First-principles data

* ilmenite TiCdO3: r2SCANh computed band-gap energy 4.42 eV; vs lab value: TiCdO3 (R-3): band gap 4.0 eV (film, 151.04 nm, UV-Vis transmission)
* Fr2SeBr6 in Fm-3m: HSE computed band-gap energy 2.55 eV
* RbLi2YF6 in C2/m: r²SCAN computed band-gap energy 7.69 eV
* AgPtGd in Pnma: r²SCAN computed band-gap energy 0.00 eV
* ZnPb2F6 in I4/mmm: PBE0 computed band-gap energy 6.16 eV
* AuRbCl3 in C2/m: HSE computed band-gap energy 2.03 eV
* FeMnNaO4 in Cmc21: r2SCAN+U computed band-gap energy 1.54 eV
* Ba2ZnWO6 in Fm-3m: r2SCANh computed band-gap energy 4.31 eV
* VMgO3 in P-1: GGA-PBE computed band-gap energy 0.00 eV
* LaRu2As2 in I4/mmm, no spin: r²SCAN computed band-gap energy 0.00 eV; vs lab value: LaRu2As2 (I4/mmm): band gap 0 eV (a metal, no gap)
* PdK2O2 in Immm: HSE computed band-gap energy 3.35 eV
* RhLaH6 in R-3m: HSE computed band-gap energy 2.68 eV
* GdCrS3 in Cmcm: GGA-PBE computed band-gap energy 0.18 eV
* MnLuO3 in Pnma: r2SCAN+U+rVV10 computed band-gap energy 0.49 eV; vs lab value: MnLuO3 (P63cm): band gap 1.1 eV (single crystal, onset of optical conductivity)
* CrP2 in C2/m: r²SCAN computed band-gap energy 0.00 eV
* Bi4Y2Se9 in C2/m: HSE computed band-gap energy 2.01 eV
* Nb2TeSeBr6 in P2: r2SCAN+D4 computed band-gap energy 0.92 eV
* AcCl3 in P63/m: HSE computed band-gap energy 6.37 eV
* B4O3N2 in Imm2: HSE computed band-gap energy 7.03 eV
* alpha-B2O3: HSE computed band-gap energy 8.46 eV; vs lab value: band gap 9.0 eV (α, hexagonal)
* SnSi3S8 in P1: HSE computed band-gap energy 3.67 eV
* ScAsO3 in R3m: r²SCAN computed band-gap energy 4.61 eV
* Zn3Ir2U in P6/mmm: GGA-PBE computed band-gap energy 0.00 eV
* trigonal SbI3: HSE computed band-gap energy 2.58 eV; vs lab value: band gap 2.3 eV
* VCrLiF6 in P-31c: HSE computed band-gap energy 2.45 eV
* ZnNa2S2 in Ibam: r2SCAN+rVV10 computed band-gap energy 3.10 eV
* MgYbO2 in R-3m: DFT-LDA computed band-gap energy 0.00 eV
* SrGeIrO6 in P312: HSE computed band-gap energy 1.82 eV
* PbInAu in R-3m: r²SCAN computed band-gap energy 0.00 eV
* 2H-TaTe2 in P63/mmc: optB86b-vdW computed band-gap energy 0.00 eV; vs lab value: TaTe2 (C2/m): band gap 0 eV (metallic, no gap)
* V2SrO6 in Cmce, NM calculation: r2SCAN+rVV10 computed band-gap energy 3.32 eV
* BiSeI in Pnma: an optimally tuned hybrid with spin-orbit coupling computed band-gap energy 1.53 eV; vs lab value: optical gap 1.32 eV (light polarised E perpendicular to c)